{"compound": "magnesium yttrium rhodium germanide (MgYRh2Ge2)", "space_group": "P-3m1", "method": "LDA", "V/N [Å^3/atom]": 16.6}
{"compound": "Ni3C", "space_group": "P6322", "system": "+1.5% biaxial strain in the (10-10) plane", "method": "r2SCAN", "V/N [Å^3/atom]": 9.7}
{"compound": "In2SnSe3", "space_group": "P21/m", "method": "rev-vdW-DF2", "mass density [g cm⁻³]": 6.078, "average distance from each atom to its closest neighbor [Å]": 2.894, "a-axis length [Å]": 7.243, "lattice parameter b [Å]": 4.195, "lattice parameter c [Å]": 10.52, "lattice angle β of the conventional cell [deg]": 90.09}
{"compound": "La-Fe-Ga compound LaFe2Ga", "space_group": "P63/mmc", "system": "at the lattice parameters of LaFe2Si", "method": "PET-OMat-S (machine-learned potential)", "bulk modulus B [GPa]": 115}
{"compound": "scandium vanadium antimonide (ScVSb)", "space_group": "I4/mmm", "method": "HISS+SOC", "computed energy gap [eV]": 0.00}
{"compound": "cadmium vanadium oxide (CdV2O6)", "space_group": "Amm2", "system": "at the lattice parameters of ZnV2O6", "method": "B3PW91", "computed direct band gap [eV]": 3.669}
{"compound": "MgZn5Te6", "space_group": "P3m1", "method": "HSE06", "computed direct band gap [eV]": 2.253, "hole effective mass m_h* harmonically averaged over directions [mₑ]": 0.314}
{"compound": "La-Ir-Zn compound LaIr2Zn2", "space_group": "I4/mmm", "method": "HSE06", "minimum optical phonon frequency ω_min at the Γ point (imaginary modes negative) [1/cm]": 29.47}
{"compound": "scandium aluminum oxide (ScAlO3)", "space_group": "R-3", "experiment": "ScAlO3 (Pnma): volume 9.30 Å³/atom (283 K, diffraction)", "method": "MACE-MPA-0 (machine-learned potential)", "V/N [Å^3/atom]": 9.9}
{"compound": "Ga3BP2Sb2", "space_group": "Cm", "system": "+3% shear strain between [100] and [010]", "method": "r2SCAN", "density of electronic states g(E) within roughly 0.2 eV on either side of the Fermi level [states/eV per atom]": 0.031, "total energy per atom referenced to zero strain [meV per atom]": 3.312, "tangential stress [GPa]": 1.618}
{"compound": "magnesium mercury zinc telluride (MgHg2ZnTe4)", "space_group": "Pmm2", "system": "under uniaxial strain of -3% in the [001] direction", "method": "HSE06", "computed energy gap [eV]": 1.18}
{"compound": "InAl3AsSb3", "space_group": "Pmm2", "method": "PBEsol", "computed energy gap [eV]": 0.52}